First-principles data

* manganese diboride (P6/mmm), (11-20) facet, 6.0 Å thick: PBE (remark: not the ground state) work function Φ 5.56 eV; vs experiment: MnB2 (P6/mmm): work function 4.13 eV (298 K)
* Co3Ir (P63/mmc), (0001) surface, 4.1 Å film: PBE work function Φ 5.10 eV
* Ge2 Ni1 Zr1 (Pmn2_1), (100) facet, 7.8 Å thick: vdW-DF-cx work function Φ 3.90 eV
* LiCu3 (I4/mmm), (100) surface, 7.3 Å film: PBE work function Φ 3.79 eV
* Ge3C (P3m1), (11-20) surface, 5.4 Å film: PBE work function Φ 4.57 eV
* Co1 La1 Si1 (P4/nmm), (100) facet, 6.0 Å thick: r2SCAN work function Φ 2.84 eV; vs experiment: Co1 La1 Si1 (P4/nmm): work function 2.7 eV
* AgAu2 (Immm), (010) surface, 6.1 Å film: PBEsol work function Φ 4.99 eV
* theta-TaN (P-6m2), (11-20) surface, 8.8 Å film: PBEsol work function Φ 4.51 eV; vs experiment: TaN (phase not stated): work function 4.3 eV (film, approximate, gate metal)